Compound	Space group	Functional	Result	expt.
lithium metagermanate (Li2GeO3)	Cmc21	HSE06	theoretical VBM–CBM gap 5.71 eV	optical gap = 6.0 eV
hafnium tin carbide MAX phase	-	HSEsol	length of lattice vector a 3.291 Å; c 14.431 Å	a = 3.32, c = 14.39 Å (211 MAX phase)
Rb5Li6B11O22	C2	PBE	length of lattice vector a 11.833 Å; b-axis lattice constant 7.184 Å; c 14.026 Å; lattice angle β 107.87 degrees	-
rutile MgF2	P42/mnm	r2SCAN	length of lattice vector a 4.622 Å; c 3.047 Å	a = 4.623, c = 3.052 Å (tetragonal, 298 K)
CsCl-type thallium bromide	Pm-3m	rev-vdW-DF2	cell volume per atom 31.4 A^3/atom	volume = 31.52 Å³/atom (diffraction)
TbN	Fm-3m	r2SCAN	length of lattice vector a 4.926 Å	a = 4.933 Å (NaCl type)
ruthenium dioxide (RuO2)	Pa-3	PBE0	theoretical VBM–CBM gap 1.69 eV	RuO2 (P42/mnm): band gap = 0 eV (a metal, no gap)
rhombohedral bismuth selenide	-	r2SCAN	c 30.222 Å	a = 4.14, c = 28.701 Å (rhombohedral, 300 K, hexagonal setting, powder XRD)